First-principles data

PET-OMat-S (machine-learned potential) run on AgLiCl₂ in R3̄m, rhombohedral finished: VRH shear modulus G = 4.53 GPa, isotropic Young's modulus in the Voigt–Reuss–Hill (VRH) scheme = 13.03 GPa, elastic modulus C11 = 46.14 GPa, elastic modulus C12 = 26.21 GPa, elastic modulus C13 = 27.16 GPa, elastic modulus C33 = 56.50 GPa
GLLB-SC run on CdPbO2 in P4mm, at 4.5 GPa finished: hole effective mass (harmonic mean over directions) = 0.514 m₀
r2SCAN meta-GGA run on Ge2SiN4 in Cc, -3% uniaxial strain along [010], other dimensions held (remark: without LO-TO splitting) finished: highest optical phonon frequency at Γ = 948 cm^-1
PET-OMAD-S (machine-learned potential) run on Li₂SrTa₂S₇ in I4/mmm, tetragonal finished: minimum optical phonon frequency ω_min at the Γ point (imaginary modes negative) = -86.80 cm^-1
DFT (PBE) run on cubic cesium lead tribromide, under uniaxial strain of -3% in the [110] direction finished: calculated electronic band gap = 1.43 eV
MACE-MPA-0 (machine-learned potential) run on BaMgOS in R3m, rhombohedral finished: minimum optical phonon frequency ω_min at the Γ point (imaginary modes negative) = 65.28 cm^-1
DFT (PBEsol) run on SrSc₂NbO₆ in R32, rhombohedral finished: density of states within about 0.2 eV of the Fermi energy = 0.473 states/eV per atom
PW91 run on TaInO2 in P-6m2 finished: atomic volume = 14.4 Å³ per atom
DFT (PBEsol) run on Sc₃TaO₇ in C222₁, orthorhombic finished: unit cell dimension a = 7.205 Å, b-axis lattice constant = 9.990 Å, cell parameter along the c axis = 7.065 Å, D_calc = 5.588 g cm⁻³, average nearest-neighbor distance = 2.015 Å
DFT (PBEsol) run on Y₃Sc₂InN₆ in Cm, monoclinic finished: formation enthalpy = -1.57 eV atom⁻¹
r2SCAN meta-GGA run on NbCrC in P4/nmm, tetragonal finished: formation enthalpy = -0.36 eV atom⁻¹
DFT (PBE) run on CsAlSeTe in Fmmm, orthorhombic, under uniaxial strain of +3% in the [010] direction finished: calculated minimum vertical band gap = 2.325 eV
DFT (PBE) run on alpha-HGaO2 in Pnma finished: elastic Debye temperature θ_D = 614.9 K
DFT (PBEsol) run on Pb₆S₅Se in C2/m, monoclinic finished: atomic volume = 26.1 Å³ per atom
DFT (PBE) run on ScGe₂NbO₆ in Amm2, orthorhombic finished: d_max from Nb to its first coordination shell = 2.020 Å
HSE06 hybrid DFT run on Ge2SSe in R-3m, at 0.5 GPa finished: calculated electronic band gap = 0.00 eV; vs experiment: Ge2SSe (alloy, Pnma) at ambient pressure: band gap = 1.28 eV (optical absorption)
r2SCAN meta-GGA run on BaPbZr₂O₆ in Pmm2, orthorhombic, under uniaxial strain of +1.5% in the [001] direction finished: electron band mass = 0.68 m₀
DFT (PBE) run on BiNbSe4 in Cmmm finished: formation enthalpy = -0.33 eV atom⁻¹
DFT-LDA run on chalcopyrite silver indium diselenide, +2% (001) biaxial strain finished: energy difference ΔE with respect to the unstrained lattice = 2.920 meV per atom, average in-plane normal stress (+ tensile, − compressive) = 0.870 GPa
r2SCAN meta-GGA run on PbPd2O3 in Cmmm finished: unit cell dimension a = 4.058 Å, b-axis lattice constant = 12.40 Å, cell parameter along the c axis = 3.523 Å, D_calc = 8.768 g cm⁻³, average nearest-neighbor distance = 2.136 Å
DFT (PBE) run on GeMoO3, sheet finished: work function Φ = 4.79 eV
PBE+D3 run on CdInAlO₄ in R3m, rhombohedral, under uniaxial strain of -2% in the [0001] direction (remark: doubtful: the differences between the cells may be largely numerical noise or rounding) finished: electron band mass = 0.21 m₀
r2SCAN meta-GGA run on Mg₃Zn₄S₃Se₄ in Imm2, orthorhombic finished: calculated minimum vertical band gap = 2.514 eV
SevenNet-0 (machine-learned potential) run on Hg₂Cd₂S₃Se in P3m1, trigonal, -1% (112̄0) biaxial strain finished: energy difference ΔE with respect to the unstrained lattice = 1.011 meV per atom, average in-plane normal stress (+ tensile, − compressive) = -0.580 GPa